DFT results

Q: What does DFT-r2SCAN give for 2H-WSSe?
A: The theoretical Eg is 1.0 eV.
Experiment gives WSSe (P3m1) an optical gap of 1.84 eV (film, 1 layer, photoluminescence band centre).

Task: estimate the DFT-r2SCAN result for HfZrC2 (P4/mmm, tetragonal).
Answer: theoretical Eg 0.0 eV

Q: What does HSEsol give for cadmium pyrovanadate (C2/m, monoclinic)?
A: The theoretical Eg is 3.8 eV.

Q: What does DFT-r2SCAN give for the (100) face of stannic oxide (P4_2/nmc, tetragonal) (10.8 Å slab)?
A: The theoretical Eg is 0.8 eV.
As measured, bulk SnO2 (rutile, P42/mnm) has a band gap of 3.7 eV (0 K).

Task: estimate the DFT-PBEsol result for a slab model of the (11-20) surface of elemental bismuth (roughly 9 angstroms thick).
Answer: theoretical Eg 0.0 eV

Q: What does PBE0 give for arsenic(V) fluoride (I4/m, tetragonal)?
A: The theoretical Eg is 6.8 eV.

Q: What does DFT-PBEsol give for In4GaP2As3 (Imm2, orthorhombic) (remark: doubtful: the gap is so narrow that the bands may be crossed or inverted)?
A: The theoretical Eg is 0.0 eV.

Q: What does DFT-r2SCAN give for the (001) face of Ti2MoSi6 (C222, orthorhombic) (12.9 Å slab)?
A: The theoretical Eg is 0.0 eV.

Q: What does DFT (LDA) give for a free-standing 2D crystal of MoSeTe (P3m1, trigonal) (2L)?
A: The theoretical Eg is 0.8 eV.

Q: What does HSE06@PBE give for Li2ClF (P4/mmm, tetragonal)?
A: The theoretical Eg is 7.9 eV.

Task: estimate the DFT-PBE result for the (11-20) face of Hf3N2 (R3m, rhombohedral) (9.6 Å slab).
Answer: theoretical Eg 0.0 eV

Q: What does DFT-r2SCAN give for BaCdAsF (P4/nmm, tetragonal)?
A: The theoretical Eg is 1.3 eV.

Task: estimate the DFT-PBE result for SrAu2 (P6/mmm, hexagonal).
Answer: theoretical Eg 0.0 eV

Q: What does HSE06@PBE give for MgZnO2 (P4/mmm)?
A: The theoretical Eg is 3.5 eV.
Experiment gives Mg0.5Zn0.5O (alloy) a band gap of 4.5 eV (film, metastable solid solution).

Task: estimate the DFT (LDA) result for TiCoCu2 (Pmmm, orthorhombic).
Answer: theoretical Eg 0.0 eV

Task: estimate the DFT (LDA) result for PbGeCl6 (P312, trigonal).
Answer: theoretical Eg 1.9 eV

Q: What does DFT-HSE06 give for a free-standing 2D crystal of lead monoxide?
A: The theoretical Eg is 3.5 eV.

Q: What does DFT-PBE give for the (11-20) face of SnSi3 (P3m1, trigonal) (H-passivated thin film, t = 8.1 Å)?
A: The theoretical Eg is 1.5 eV.

Task: estimate the PBE0@PBE result for the (001) face of La2CdSnO6 (P2_1/c, monoclinic) (6.0 Å slab).
Answer: theoretical Eg 4.2 eV

Q: What does PBE+D3(BJ) give for a free-standing 2D crystal of indium(II) selenide (R3m, rhombohedral) (3L)?
A: The theoretical Eg is 0.8 eV.
Measurements on InSe (layered, R3m) find a band gap of 1.25 eV (few layers, 300 K, photocurrent spectroscopy).

Task: estimate the DFT-PBEsol result for the (100) surface of TiMoSi2 (Imm2) (4.6 Å film).
Answer: theoretical Eg 0.0 eV

Q: What does DFT-HSE06 give for a (11-20) film of KCaCO3F (about 8 Å thick, with S for the outermost O)?
A: The theoretical Eg is 4.4 eV.

Task: estimate the HSE06@PBE result for the (001) face of alpha-cristobalite silicon dioxide (P4_12_12, tetragonal) (5.3 Å slab).
Answer: theoretical Eg 5.1 eV
Measurements on bulk SiO2 (α-quartz, P3121) find a band gap of 8.9 eV.

Q: What does DFT-PBE give for the (010) face of WMo3 (Immm, orthorhombic) (6.7 Å slab)?
A: The theoretical Eg is 0.0 eV.

Q: What does rSCAN give for the (10-10) surface of wurtzite AlAs (P63mc) (10.4 Å film)?
A: The theoretical Eg is 1.9 eV.
Experimentally, bulk AlAs (F-43m) has a band gap of 2.16 eV (298 K).

Task: estimate the PW91 result for the (110) surface of δ′-Ti2N (I41/amd) (10.2 Å film).
Answer: theoretical Eg 0.0 eV

Q: What does RPBE give for the (110) face of Zr2CN (P4/mmm, tetragonal) (11.6 Å slab)?
A: The theoretical Eg is 0.0 eV.

Task: estimate the DFT-PBE result for CsRbGeF6 (F-43m).
Answer: theoretical Eg 6.0 eV

Task: estimate the HSEsol result for CuNi2I6 (C2/m, monoclinic) (remark: not the ground state).
Answer: theoretical Eg 0.0 eV

Task: estimate the DFT-PBEsol result for Ti2NbCN2 (P-3m1, trigonal).
Answer: theoretical Eg 0.0 eV

Q: What does WC give for HfSiC2 (P3m1, trigonal)?
A: The theoretical Eg is 1.2 eV.

Task: estimate the HSE03 result for the (110) face of gamma-cuprous iodide (6.3 Å slab).
Answer: theoretical Eg 1.8 eV
Experimentally, bulk CuI (F-43m) has a band gap of 2.95 eV (298 K).